DFT results

crystal  space group  system  method  result  lab value
C12H28NiP2Se4  #14  3 GPa  r2SCAN+rVV10  length of lattice vector a 8.810 Å; b lattice parameter 9.983 Å; c 12.19 Å; volumetric mass density 2.410 g cm⁻³; ⟨d_NN⟩ 1.239 Å; shortest P–X distance (X in the first shell) 1.806 Å  C12H28NiP2Se4 (P21/c): a = 9.287 Å (single crystal, 100 K, single-crystal X-ray diffraction, on the paper's own axes)
C2FeSc  #38  constrained to the ErFeC2 lattice  PBEsol+DMFT  maximum PM-phase persistent d-shell moment 0.515 Bohr magnetons; highest instantaneous on-site magnetic moment of the d electrons 1.803 Bohr magnetons; QP mass enhancement 1.484  -